orthorhombic lithium palladium oxide (Li2PdO2) [Immm], -2.25% uniaxial strain along [010], other dimensions held by MACE-MPA-0 (machine-learned potential) => energy relative to the unstrained cell 2.483 meV/atom, uniaxial stress, positive in tension -3.345 GPa
ZB InP, +0.75% biaxial strain in the (001) plane by DFT-PBEsol => volume 26 Å³/atom; vs experiment: unstrained InP (F-43m): volume = 25.03 Å³/atom (diffraction)
tetragonal yttrium scandium nitride (YScN2) [P-4m2], on the lattice of YGaN2 by DFT-PBEsol => calculated smallest direct gap 1.964 eV
orthorhombic CuAl3 intermetallic [Cmmm] by DFT-PBE => density of states within about 0.2 eV of the Fermi level 0.351 states/eV per atom, mean Fermi velocity 10.47 10⁵ m/s
B1 SrSe, -2.4% uniaxial strain along [110], other dimensions held by DFT-PBE (remark: doubtful) => mean electron effective mass 0.37 m_e
rhombohedral NaNCO [R3m], +1.2% biaxial strain in the (0001) plane by DFT (LDA) => volume 13 Å³/atom; vs experiment: unstrained NaNCO (R3m): volume = 13.93 Å³/atom (diffraction)
tetragonal vanadium zirconium titanium nitride (VZrTiN3) [I4mm], on the lattice of HfZrTiN3 by DFT-PBEsol => mean distance to the nearest neighbour 2.096 Å, mean distance from the V site to its 6 nearest neighbours 2.214 Å
ZrVC2 [P4/mmm] by DFT (LDA) => bulk modulus 271 GPa
trigonal ordered Ga0.5Al0.5As [P3m1], +3.6% uniaxial strain along [0001], other dimensions held by DFT-PBEsol => energy relative to the unstrained cell 13.08 meV/atom, uniaxial stress, positive in tension 4.942 GPa
cubic Rb2GeF6 by DFT-r2SCAN => mean distance to the nearest neighbour 2.080 Å, mean distance from the Ge site to its 6 nearest neighbours 1.812 Å
Nb2AlC MAX phase [P6_3/mmc], at 4 GPa by DFT-PBEsol => volume 14 Å³/atom
Na7LiSe4 [P-43m] by DFT-HSE06 => calculated band gap 3.1 eV